At the GW (G₀W₀@PBE) level, BaPbSn2O6 (Amm2, no. 38) shows a theoretical energy gap of 2.27 eV.

At the SevenNet-0 (machine-learned potential) level, Ba3SrTa2O9 (P-3m1, no. 164) shows a ΔE_f of -3.03 eV atom⁻¹.

At the DFT-PBEsol level, magnesium metagermanate (MgGeO3) (C2/m, no. 12) (-1.5% biaxial strain in the (001) plane) shows a mean atomic volume of 10.0 Å³ per atom. Measurements on unstrained MgGeO3 (C2/c) find a volume of 10.88 Å³/atom (293 K, diffraction).

According to vdW-DF-C09, NiCdO4 (Amm2) (at 10 GPa) has an average DOS within approximately ±0.2 eV of the Fermi level of 0.486 states/eV per atom, a spin polarisation of the electronic states near the Fermi level of -6.87 % and a maximum spin magnetic moment on a single atom of 0.076 μB.

At the DFT-PBE level, LiPd (P-6m2, no. 187) (+3% biaxial strain in the (10-10) plane, other dimensions held) shows an average DOS within approximately ±0.2 eV of the Fermi level of 0.340 states/eV per atom, a Fermi-surface average of v_F of 7.108 10⁵ m/s, a total energy per atom referenced to zero strain of 12.20 meV per atom and an average in-plane stress (tensile positive) of 4.516 GPa.

At the SCAN level, ferric chloride (FeCl3) (Pm-3m, no. 221) (at 6 GPa) shows a total magnetic moment per atom of 0.00 μB per atom.

According to DFT-PBEsol, TiSi3O8 (P-4m2, no. 115) has a mean atomic volume of 18.7 Å³ per atom.

According to PW91, CoPdCu (P-3m1, no. 164) (-1.5% biaxial strain in the (0001) plane) has a total magnetic moment per atom of 0.62 μB per atom.

At the DFT-PBEsol level, Ni3ISn2N (R3m, no. 160) shows an average DOS within approximately ±0.2 eV of the Fermi level of 0.465 states/eV per atom.

At the DFT-PBEsol level, zinc tantalate (ZnTa2O6) (C2/m, no. 12) (at 5 GPa) shows a distance from Zn to its farthest first-shell neighbor of 1.914 Å and a dilatation ΔV/V of -3.745 %.

According to PET-OMat-S (machine-learned potential), Co3Fe (C2/m, no. 12) has a polycrystalline shear modulus in the Voigt-Reuss-Hill approximation of 75.50 GPa, an aggregate Young's modulus Y (VRH) of 198.1 GPa, an isotropic Poisson ratio (VRH) of 0.312, a speed of sound (longitudinal, polycrystalline) of 5.630 km s⁻¹, a transverse elastic wave velocity in the polycrystal of 2.943 km s⁻¹ and a Debye temperature (elastic) of 439.7 K.

At the DFT-PBEsol level, PbGe4 (I-4m2, no. 119) (+1.2% biaxial strain in the (001) plane) (remark: doubtful) shows an average DOS within approximately ±0.2 eV of the Fermi level of 0.126 states/eV per atom.

According to WC, Ta3Nb4N7 (I4/mmm, no. 139) (I4/mmm order with 19% unlike pairs) has an average DOS within approximately ±0.4 eV of the Fermi level of 0.457 states/eV per atom.

At the DFT-PBE level, wurtzite gallium phosphide shows a lattice parameter along the a axis of 3.880 Å, a cell parameter along the c axis of 6.392 Å, a D_calc of 4.013 g/cc and an average nearest-neighbor distance ⟨d_NN⟩ of 2.380 Å. As measured, GaP (F-43m) has a density of 4.13 g/cm³ (theoretical density). As measured, GaP (P63mc) has a = 3.839, c = 6.34 Å (nanostructure, powder X-ray diffraction).

According to DFT-PBE, Li2AuP (P63/mmc) (-1.2% biaxial strain in the (0001) plane) has an average DOS within approximately ±0.2 eV of the Fermi level of 0.081 states/eV per atom.

According to MACE-MPA-0 (machine-learned potential), RuNiSi2 (P21) (-2% biaxial strain in the (001) plane) has a total energy per atom referenced to zero strain of 9.777 meV per atom and an average in-plane stress (tensile positive) of -6.648 GPa.

According to GFN1-xTB (tight binding), SnSi7 (P-4m2, no. 115) (on the lattice of GeSi7) has an elastic stiffness coefficient c44 of 37.29 GPa, an isotropic Poisson ratio (VRH) of 0.342, a speed of sound (longitudinal, polycrystalline) of 7.064 km s⁻¹, a transverse elastic wave velocity in the polycrystal of 3.463 km s⁻¹ and a Debye temperature (elastic) of 411.7 K.

According to PET-OMAD-S (machine-learned potential), Lu2ScZn9 (P-3m1, no. 164) (remark: without LO-TO splitting) has a highest phonon wavenumber at q = 0 (without LO–TO splitting) of 217 cm^-1.

According to DFT-PBE, rhombohedral barium titanate (R3m, no. 160) (+2% uniaxial strain along [0001], other dimensions held) has a static dielectric constant ε_0 of 26.2. Measurements on unstrained BaTiO3 (trigonal, R3m) find a static permittivity of 500 (173 to 203 K, approximate, below 1e8 Hz).

According to GFN1-xTB (tight binding), In2Ga2AlN5 (Imm2) (+2% biaxial strain in the (001) plane, other dimensions held) has a total energy per atom referenced to zero strain of 6.978 meV per atom and an average in-plane stress (tensile positive) of 3.743 GPa.

At the r2SCAN+D3(BJ) level, InGa3Te4 (P3m1, no. 156) shows a minimum optical phonon frequency ω_min at the Γ point (imaginary modes negative) of 17.00 cm^-1.

According to DFT-PBEsol, TiPtSi2 (Pmn2_1, no. 31) (+1.5% biaxial strain in the (001) plane) has an average DOS within approximately ±0.2 eV of the Fermi level of 0.451 states/eV per atom.

According to DFT-PBEsol, Sr2LaTaO6 (Pmm2, no. 25) has a minimum optical phonon frequency ω_min at the Γ point (imaginary modes negative) of -37.65 cm^-1.

According to DFT-PBEsol, Na2Li2OSe (R3m) (at 12 GPa) has a lattice parameter along the a axis of 3.935 Å, a cell parameter along the c axis of 17.94 Å, a D_calc of 3.207 g/cc, an average nearest-neighbor distance ⟨d_NN⟩ of 2.151 Å, a shortest Se–neighbor distance in the first coordination shell of 2.468 Å and a distance from Se to its farthest first-shell neighbor of 2.650 Å.

According to rSCAN, AgScF4 (R-3m, no. 166) (remark: doubtful) has a hole effective mass (harmonic mean over directions) of 5.106 m₀.

At the DFT-PBEsol level, Cs2ClBr (Fm-3m) shows a lattice parameter along the a axis of 8.332 Å, a D_calc of 4.377 g/cc and an average nearest-neighbor distance ⟨d_NN⟩ of 3.608 Å.

At the DFT-PBE level, Sr2TiSnO6 (P4/mmm, no. 123) (+4.5% shear strain between [110] and [001]) shows an average nearest-neighbor distance ⟨d_NN⟩ of 2.143 Å, a shortest Sn–neighbor distance in the first coordination shell of 2.021 Å and a distance from Sn to its farthest first-shell neighbor of 2.064 Å.

At the PET-OMAD-S (machine-learned potential) level, SnSi2C3 (P3m1, no. 156) (-3% biaxial strain in the (0001) plane) shows a minimum optical phonon frequency ω_min at the Γ point (imaginary modes negative) of 133.5 cm^-1.

At the DFT-PBEsol level, Ga7As6Sb (I-4m2, no. 119) (-1.6% biaxial strain in the (001) plane) shows a total energy per atom referenced to zero strain of 4.452 meV per atom and an average in-plane stress (tensile positive) of -1.845 GPa.

According to MACE-MPA-0 (machine-learned potential), Ag2ZnSnTe4 (I-42m) has an elastic stiffness coefficient c44 of 15.00 GPa, an isotropic Poisson ratio (VRH) of 0.365, a speed of sound (longitudinal, polycrystalline) of 2.951 km s⁻¹, a transverse elastic wave velocity in the polycrystal of 1.361 km s⁻¹ and a Debye temperature (elastic) of 142.0 K.

According to PET-OMAD-S (machine-learned potential), an isolated sheet of tin monoxide (SnO) (remark: doubtful: it relaxed to a cell whose proportions differ from the given one's by over 8%; without LO-TO splitting) has a highest phonon wavenumber at q = 0 (without LO–TO splitting) of 564 cm^-1.

At the DFT (r2SCAN) level, Hf2ZrTiO8 (I-4) shows a theoretical smallest direct gap of 3.943 eV.